First-principles data

## ordered W0.75Mo0.25S2 in No. 187, -1.5% (0001) biaxial strain
PBE+D3(BJ) results
remark: without LO-TO splitting
top zone-centre optical mode: 473 cm-1

## HfMoCN in P3m1
PET-OMAD-S (machine-learned potential) results
remark: without LO-TO splitting
top zone-centre optical mode: 725 cm-1

## CdMg2O6Zn3 in No. 146, uniaxial strain ∥ [0001]: +1.2%
PBEsol results
remark: without LO-TO splitting
top zone-centre optical mode: 573 cm-1

## CoO2Zn in No. 156
PET-OMat-S (machine-learned potential) results
remark: not the ground state; without LO-TO splitting
top zone-centre optical mode: 515 cm-1

## Cs2I6Pd in No. 225, +2% [110] uniaxial strain, lateral dimensions fixed
MACE-MPA-0 (machine-learned potential) results
remark: without LO-TO splitting
top zone-centre optical mode: 183 cm-1

## cubic zinc sulfide
LDA results
remark: without LO-TO splitting
top zone-centre optical mode: 300 cm-1
experiment: highest zone-centre phonon 277.5 cm⁻¹ (16 K, Raman scattering)

## ordered Cs0.5Rb0.5Cl in No. 123
PBE+D3(BJ) results
remark: without LO-TO splitting
top zone-centre optical mode: 131 cm-1

## anti-Ruddlesden-Popper Ca4Sb2O in I4/mmm
PBEsol results
remark: without LO-TO splitting
top zone-centre optical mode: 346 cm-1

## CoSe in P63/mmc, at 3 GPa
PBE results
remark: without LO-TO splitting
top zone-centre optical mode: 235 cm-1

## NaLiSc2Te4 in P4/mmm
r²SCAN results
remark: without LO-TO splitting
top zone-centre optical mode: 257 cm-1

## IrRu in No. 123, +1.5% (001) biaxial strain
MACE-MPA-0 (machine-learned potential) results
remark: without LO-TO splitting
top zone-centre optical mode: 129 cm-1

## WPt2Te6 in C2/m
SevenNet-l3i5 (machine-learned potential) results
remark: without LO-TO splitting
top zone-centre optical mode: 176 cm-1